DFT-PBEsol gives Hf1 O2 (P4₂/nmc) ((001) in-plane biaxial strain of -0.8%) an ε_⊥ (normal to the (001) plane) of 0.354 %.

PET-OMat-S (machine-learned potential) predicts that LaCo2Si (R-3m) has a formation energy from the elements of -0.48 eV atom⁻¹.

DFT-PBE predicts that Pt has a bulk modulus of 253 GPa. Measurements on it find a bulk modulus of 276 GPa (fcc, 298 K, annealed).

PW91 gives Ag2 La1 Li1 (P4/mmm) (+0.8% axial strain in the [110] direction) an average DOS within approximately ±0.2 eV of the Fermi level of 0.668 states/eV per atom, a mean Fermi velocity ⟨v_F⟩ of 5.150 10⁵ m/s, a total energy per atom referenced to zero strain of 0.105 meV/atom and a σ_uniaxial (tensile > 0) of 0.249 GPa.

DFT (r2SCAN) predicts that Ge1 O8 Si2 Sn1 (P1) (+1.5% axial strain along [001] at fixed cross-section) has a mean NN distance of 1.674 Å, a smallest first-neighbour distance of oxygen of 1.611 Å and a longest O bond length in the first coordination shell of 1.955 Å.

PET-OMAD-S (machine-learned potential) gives B2 RuAl (+1% axial strain in the [111] direction) a cell volume per atom of 13.2 A^3/atom. Experiment gives unstrained RuAl (Pm-3m) a volume of 13.39 Å³/atom (diffraction).

DFT-PBEsol gives Br1 Mn2 P1 (P3m1) (remark: not the ground state) a cell volume per atom of 19.1 A^3/atom.

DFT (r2SCAN) gives TaMoN (P4/nmm) (-1.5% biaxial strain in the (110) plane) a cell volume per atom of 12.1 A^3/atom. When unstrained TaMoN (P4/nmm) is measured, the volume is 12.34 Å³/atom (diffraction).

DFT-PBE predicts that Heusler MnNi2Ge (Fm-3m) (-1.5% uniaxial strain along [001]) has an average DOS within approximately ±0.2 eV of the Fermi level of 0.669 states/eV per atom, a mean Fermi velocity ⟨v_F⟩ of 3.979 10⁵ m/s, a spin polarisation near the Fermi level of -25.72 % and a maximum site-projected spin moment of 3.266 μ_B.

DFT-PBEsol gives Cd4 Ir1 Sr1 (Pmma) a cell parameter a of 8.533 Å, a lattice parameter b of 4.322 Å, a lattice parameter c of 7.481 Å, a ρ of 8.782 g/cm3, a mean NN distance of 2.780 Å and a smallest first-neighbour distance of cadmium of 2.642 Å.

PET-OMat-S+D3(BJ) (machine-learned potential) gives Cd2 Hg2 S1 Se1 Te2 (Pmm2) (under biaxial strain of +1% in the (001) plane, other dimensions fixed) a total energy per atom referenced to zero strain of 1.834 meV/atom and a half-trace of the in-plane stress tensor (compression negative) of 0.922 GPa.

PBE+D3(BJ) gives Ca1 H8 Mg3 (Immm) (P = 1.5 GPa) a cell volume per atom of 10.8 A^3/atom.

AM05 predicts that half-Heusler MnPdSb (spin-unpolarized) has a computed VBM–CBM gap of 0.00 eV.

DFT-PBE gives Co1 Ge1 Ir1 Si1 (P2₁) ((001) in-plane biaxial strain of -1.5%) a cell volume per atom of 13.0 A^3/atom.

DFT-PBE gives F6 Mn1 Rb3 (I4/mmm) a magnetization M of 0.40 μB/atom.

AM05 predicts that Cr2 F6 K1 Tl1 (Fm-3m) ((001) in-plane biaxial strain of +2%) has a cell volume per atom of 14.8 A^3/atom.

PBE+D3(BJ) predicts that NaSbTe2 (R-3m) has a cell volume per atom of 30.9 A^3/atom.

revPBE predicts that layered LiCoO₂ (R-3m) has a cell volume per atom of 8.5 A^3/atom. In experiments on LiCoO2 (R-3m), the volume is 8.06 Å³/atom (diffraction).

PET-OMAD-S (machine-learned potential) predicts that TiSi2O6 (C2/c) has a cell volume per atom of 11.7 A^3/atom.

hybrid DFT (HSE06) gives O6 Pb1 Sc2 Sn1 (R3) a computed VBM–CBM gap of 3.47 eV.

SevenNet-0 (machine-learned potential) gives Al1 Th2 (I4/mcm) a Hill-averaged shear modulus G_H of 16.19 GPa, an E_Hill of 45.17 GPa, a second-order elastic constant C11 of 96.17 GPa, a second-order elastic constant C12 of 71.57 GPa, a second-order elastic constant C13 of 55.12 GPa and a second-order elastic constant C33 of 92.53 GPa.

DFT (r2SCAN) predicts that TiMoCu2 (P4mm) has a cell parameter a of 3.159 Å, a lattice parameter c of 5.583 Å, a ρ of 8.072 g/cm3 and a mean NN distance of 2.604 Å.

DFT-PBEsol predicts that Eu1 Hf1 K1 O6 W1 (F-43m) (P = 6 GPa) (remark: doubtful) has an average DOS within approximately ±0.2 eV of the Fermi level of 0.287 states/eV per atom and a spin polarisation near the Fermi level of 29.76 %.

DFT (r2SCAN) gives Mn2 O1 Se1 (R-3m) (P = 15 GPa) a magnetization M of 2.07 μB/atom.